Simulation summary

Crystal  Space group  Case  Theory  Remark  Result  experimental value
ZrPtS4  P2/m, #10  -4.5% biaxial strain parallel to (100)  PBE+rVV10L  doubtful: the gap is so narrow that the bands may be inverted  hole mass (harmonic mean over directions) 0.518 m_e  -
HfZr2TiSe8  P2/m, #10  +0.5% biaxial strain parallel to (100)  r²SCAN+D3(BJ)  -  longest distance from Zr to its first shell of neighbours 2.701 Å; strain normal to the (100) plane -0.241 %  -
Ca2ScTaO6  I4/m, #87  -  PET-OMat-S (machine-learned potential)  -  lowest optical phonon at the zone centre (negative if imaginary) -148.1 cm⁻¹  -
rocksalt TiC  -  -  GFN1-xTB (tight binding)  without LO-TO splitting  top optical phonon 381 cm-1  -
rock-salt HfN  Fm-3m  -  r²SCAN  -  density of states within about 0.2 eV of the Fermi level 0.299 states/eV per atom; mean Fermi velocity 11.11 10⁵ m/s  -
TaNb2CP2  Cm, #8  -  SevenNet-l3i5 (machine-learned potential)  -  lowest optical phonon at the zone centre (negative if imaginary) 106.0 cm⁻¹  -
Hg5ZnP2BiAs  Amm2  -  PET-MAD-S 1.6 (machine-learned potential)  -  lowest optical phonon at the zone centre (negative if imaginary) -53.79 cm⁻¹  -
LiMn3Fe2O8  R3m, #160  at a pressure of 3 GPa  PBE  -  net moment 0.86 μB/atom  -
dhcp Pd  P63/mmc, #194  (0001) plane strained biaxially by +3%, remaining dimensions unchanged  PET-OMat-S (machine-learned potential)  without LO-TO splitting  top optical phonon 186 cm-1  -
Mn6InSb  P-6m2, #187  alternating spin-up and spin-down (0001) planes  MS2  -  density of states within about 0.2 eV of the Fermi level 0.532 states/eV per atom; largest spin moment on one atom 2.149 μB  -
NbP  I41md  at 2 GPa  PBEsol  without LO-TO splitting  top optical phonon 396 cm-1  NbP (I41md) at ambient pressure: highest zone-centre phonon = 391 cm⁻¹ (single crystal, Raman at room temperature)
GaAl2P3  I-4m2, #119  -1% biaxial strain parallel to (100)  LDA  -  hole mass (harmonic mean over directions) 0.316 m_e; energy relative to the unstrained cell 2.352 meV/atom; mean in-plane stress, positive in tension -1.864 GPa  -
O3-type NaVS2  -  -  PBE  not the ground state  density of states within about 0.2 eV of the Fermi level 1.038 states/eV per atom; mean Fermi velocity 0.813 10⁵ m/s; spin polarisation near the Fermi level 99.92 %; largest spin moment on one atom 1.771 μB  -
SnS  Pnma, #62  under uniaxial strain of -2% in the [001] direction  PBEsol  -  energy relative to the unstrained cell 0.902 meV/atom; uniaxial stress, positive in tension -0.573 GPa  -
MnSe  Cmc21, #36  -  WC  -  net moment 0.00 μB/atom  -
Cs2V4O9  P42/m  -  PBE+U  -  energy of formation -2.48 eV/atom  -